Computed values

According to GGA-PBEsol, Al4NiPt2Co [I4mm] has a length of lattice vector a of 4.032 Å, a cell length c of 12.85 Å, a ρ of 9.790 g cm⁻³ and an average nearest-neighbor distance of 2.513 Å.

According to r²SCAN, VNb5C6 [R32] (at 3 GPa) has a length of lattice vector a of 5.228 Å, a cell length c of 16.93 Å, a ρ of 7.304 g cm⁻³, an average nearest-neighbor distance of 2.202 Å and a mean V-site bond distance (CN = 6) of 2.198 Å.

At the PBE+D3(BJ) level, PtZnSb3 [I4mm] shows a length of lattice vector a of 3.594 Å, a cell length c of 16.53 Å, a ρ of 9.735 g cm⁻³ and an average nearest-neighbor distance of 2.806 Å.

According to GGA-PBEsol, Nb2PbLi2O7 [I4/mmm] has a length of lattice vector a of 3.960 Å, a cell length c of 17.98 Å, a ρ of 6.113 g cm⁻³ and an average nearest-neighbor distance of 2.031 Å.

At the GGA-PBEsol level, InGa3O6 [Cm] (at 6 GPa) shows a length of lattice vector a of 11.13 Å, a lattice parameter b of 3.058 Å, a cell length c of 6.429 Å, a ρ of 6.609 g cm⁻³, an average nearest-neighbor distance of 1.912 Å and a minimum distance from In to its nearest neighbors of 2.037 Å.

According to GGA-PBEsol, NiMnF4 [Cmmm] (+0.75% isotropic strain within the (100) plane) has a length of lattice vector a of 6.644 Å, a lattice parameter b of 6.773 Å, a cell length c of 3.170 Å, a ρ of 4.415 g cm⁻³, an average nearest-neighbor distance of 2.026 Å and a minimum distance from Ni to its nearest neighbors of 2.014 Å.

According to GGA-PBE, PdCrO2 [C2/m] has a length of lattice vector a of 5.001 Å, a lattice parameter b of 2.977 Å, a cell length c of 6.319 Å, a ρ of 6.952 g cm⁻³, an average nearest-neighbor distance of 1.992 Å and a lattice parameter β (conventional cell) of 104.7 °.

According to GGA-PBE, HfMnO3 [R3c] (+0.75% isotropic strain within the (0001) plane) has a length of lattice vector a of 5.424 Å, a cell length c of 14.36 Å, a ρ of 7.663 g cm⁻³, an average nearest-neighbor distance of 2.070 Å, a minimum distance from Hf to its nearest neighbors of 2.060 Å and a longest Hf bond length in the first coordination shell of 2.152 Å.

At the GGA-PBE level, TiPbN2 [R-3m] shows a length of lattice vector a of 3.196 Å, a cell length c of 17.98 Å, a ρ of 8.868 g cm⁻³, an average nearest-neighbor distance of 2.267 Å, a minimum distance from Pb to its nearest neighbors of 2.668 Å and a longest Pb bond length in the first coordination shell of 2.668 Å.

At the GGA-PBEsol level, Al5Ta [R-3c] (+0.75% [0001] uniaxial strain) shows a length of lattice vector a of 5.000 Å, a cell length c of 26.64 Å, a ρ of 5.456 g cm⁻³, an average nearest-neighbor distance of 2.745 Å, a minimum distance from Ta to its nearest neighbors of 2.761 Å and a longest Ta bond length in the first coordination shell of 2.888 Å.

At the GGA-PBEsol level, ZrTiBa2O6 [P4/mmm] (at a pressure of 4.5 GPa) shows a length of lattice vector a of 4.071 Å, a cell length c of 8.073 Å, a ρ of 6.327 g cm⁻³ and an average nearest-neighbor distance of 2.158 Å.

According to GGA-PBEsol, SiO2 [Imma] has a length of lattice vector a of 5.271 Å, a lattice parameter b of 9.565 Å, a cell length c of 8.937 Å, a ρ of 1.772 g cm⁻³, an average nearest-neighbor distance of 1.612 Å and a d_min(Si–any atom) of 1.606 Å. Experimentally, SiO2 (α-tridymite) has a density of 2.27 g/cm³ (298 K).

According to GGA-PBE, Mo10Ge3Si3 [Fmm2] (-2.4% [100] uniaxial strain) has a length of lattice vector a of 4.843 Å, a lattice parameter b of 13.90 Å, a cell length c of 13.97 Å, a ρ of 8.913 g cm⁻³, an average nearest-neighbor distance of 2.532 Å and a minimum distance from Si to its nearest neighbors of 2.543 Å.

At the PBE+U level, Cr5Sr6O15 [C2] shows a length of lattice vector a of 10.22 Å, a lattice parameter b of 9.814 Å, a cell length c of 7.082 Å and a lattice parameter β (conventional cell) of 93.60 °.

According to GGA-PBEsol, CsSbP2O8 [P-3] (-0.8% [0001] uniaxial strain) has a length of lattice vector a of 4.860 Å, a cell length c of 9.134 Å, a ρ of 3.952 g cm⁻³, an average nearest-neighbor distance of 1.705 Å, a minimum distance from Cs to its nearest neighbors of 3.106 Å and a longest Cs bond length in the first coordination shell of 3.106 Å. Experimentally, unstrained CsSbP2O8 (P-3) has a = 4.825, c = 9.226 Å (293 K, diffraction).

At the GGA-PBEsol level, TaBiCa2O6 [P2_1/c] (at a pressure of 8 GPa) shows a length of lattice vector a of 8.411 Å, a lattice parameter b of 5.341 Å, a cell length c of 5.756 Å, a ρ of 7.271 g cm⁻³, an average nearest-neighbor distance of 2.075 Å and a minimum distance from Bi to its nearest neighbors of 2.205 Å.

According to GGA-PBE, Pb5Mn6Y3 [Immm] has a length of lattice vector a of 4.438 Å, a lattice parameter b of 10.47 Å and a cell length c of 12.89 Å.

At the r²SCAN level, K3ClI2 [P-3m1] shows a length of lattice vector a of 4.817 Å, a cell length c of 11.86 Å, a ρ of 2.834 g cm⁻³, an average nearest-neighbor distance of 3.373 Å, a minimum distance from K to its nearest neighbors of 3.243 Å and a longest K bond length in the first coordination shell of 3.505 Å.

According to PBE+D3(BJ), BiSbTe2 [P3m1] has a length of lattice vector a of 4.294 Å, a cell length c of 24.75 Å, a ρ of 7.387 g cm⁻³, an average nearest-neighbor distance of 3.050 Å, a minimum distance from Bi to its nearest neighbors of 2.992 Å and a longest Bi bond length in the first coordination shell of 3.268 Å.

According to r²SCAN, Ru (+0.75% isotropic strain within the (0001) plane) has a length of lattice vector a of 2.726 Å, a cell length c of 4.253 Å, a ρ of 12.27 g cm⁻³, an average nearest-neighbor distance of 2.646 Å, a minimum distance from Ru to its nearest neighbors of 2.646 Å and a longest Ru bond length in the first coordination shell of 2.726 Å. Experimentally, unstrained Ru (hcp, P63/mmc) has a = 2.71, c = 4.28 Å (298 K) and a density of 12.37 g/cm³.

According to GGA-PBEsol, 2H-NiAgO2 [P6_3/mmc] has a length of lattice vector a of 2.903 Å, a cell length c of 12.16 Å, a ρ of 7.429 g cm⁻³ and an average nearest-neighbor distance of 1.969 Å. Experimentally, it has a = 2.939, c = 12.25 Å (300 K, neutron powder diffraction).

At the r²SCAN level, GeSiO4 [Cmmm] (+1% uniaxial strain along [100]) shows a length of lattice vector a of 6.108 Å, a lattice parameter b of 6.118 Å, a cell length c of 2.766 Å, a ρ of 5.292 g cm⁻³, an average nearest-neighbor distance of 1.809 Å and a minimum distance from Si to its nearest neighbors of 1.790 Å.

According to r²SCAN, TiLa2ZnO6 [R-3] has a length of lattice vector a of 5.629 Å, a cell length c of 13.46 Å, a ρ of 6.570 g cm⁻³ and an average nearest-neighbor distance of 2.056 Å.

According to GGA-PBE, a nanosheet of Bi2ZrHfBr2 has a length of lattice vector a of 3.387 Å, a lattice parameter b of 6.962 Å, an average nearest-neighbor distance of 2.846 Å and a thickness d from the bottommost to the topmost atom of 4.290 Å.